DFT results

PET-OMat-S (machine-learned potential) gives GaPtMo6 (Pm-3, No. 200) a polycrystalline longitudinal sound velocity of 5.446 km/s, an isotropic aggregate V_S of 2.725 km/s and a Debye temperature derived from elastic moduli of 364.8 K.

r²SCAN+D3(BJ) gives BaN2 (I4/mmm, No. 139) a V/N of 18.2 Å3/atom. Experiment gives BaN2 (C2/c) a volume of 18.37 Å³/atom (295 K, diffraction).

AK13 gives GaBaH5 (P21, No. 4) an average high-frequency dielectric constant of 3.128 and a polarization-averaged long-wavelength refractive index of 1.769.

OFR2 predicts that HfV3Pt4 (I4mm) has a DOS within ~0.4 eV of E_F of 0.824 states/eV per atom.

MACE-MPA-0 (machine-learned potential) predicts that Ta2TiGe2Si4 (C222, No. 21) has a V/N of 14.9 Å3/atom.

PET-OMat-S (machine-learned potential) predicts that Al2In2As3Sb (R3m, No. 160) (+2% [1-100] uniaxial strain) has a V/N of 28.2 Å3/atom.

DFT (r2SCAN) gives AlMo2TiC2 MAX phase a DOS within ~0.4 eV of E_F of 0.429 states/eV per atom.

mBEEF predicts that Y3PdCd2 (P4/mmm) has a V/N of 24.5 Å3/atom.

rev-vdW-DF2 predicts that SiP (R3m) has an energy relative to the R-3m phase of -1.93 meV/atom.

N12 predicts that PRhF6 (R-3) has a total magnetic moment per atom of 0.25 μB per atom.

PET-OMAD-S (machine-learned potential) predicts that YRbS2 (R-3m, No. 166) (at 2 GPa) has a V/N of 25.3 Å3/atom. Experimentally, YRbS2 (R-3m) at ambient pressure has a volume of 26.95 Å³/atom (302 K, diffraction).

WC predicts that AlBN2 (P-4m2, No. 115) ((110)-plane biaxial strain: +1.5%) has a calculated energy gap of 2.98 eV.